TmOsH5 in Cmcm was studied in HSE06 (remark: 4f levels left out), where its calculated band gap equals 2.6 eV. Experimentally, MgGa2Se4 (I-4) has a band gap of 2.96 eV (defect chalcopyrite-like, tetragonal, powder, 300 K, UV-Vis-NIR diffuse reflectance). MgGa2Se4 in I-4 was studied in DD-r2SCANH with spin-orbit coupling, where its calculated band gap equals 3.3 eV. Within r2SCAN, Cd6Si5Sb12 in I-43m is found to have a calculated band gap of 0.0 eV. Ba4InSb3O12 in I41/amd was studied in DD-r2SCANH with spin-orbit coupling, where its calculated band gap equals 1.9 eV. When Th3As4 (I-43d) is measured, the band gap is 0.43 eV (experimental value quoted from the Gmelin handbook). Th3P4-type Th3As4 was studied in r2SCAN+rVV10, where its calculated band gap equals 0.5 eV. AlGeS in R-3m was studied in r2SCAN+D4, where its calculated band gap equals 0.6 eV. Li2ScMgSnSb in P3m1 was studied in HSE06, where its calculated band gap equals 0.0 eV. BTe in P63/mmc was studied in HSE06+D3, where its calculated band gap equals 1.9 eV. W2Se7 in P3 was studied in HSE06+D3, where its calculated band gap equals 1.7 eV. Within HSE06, Cs2Cd5SnSe8 in C2/c is found to have a calculated band gap of 1.9 eV. RbNaSn2Sb2 in P3m1 was studied in HSE06, where its calculated band gap equals 0.5 eV. Pt3Te2 in R-3m was studied in r2SCAN+D4, where its calculated band gap equals 0.0 eV.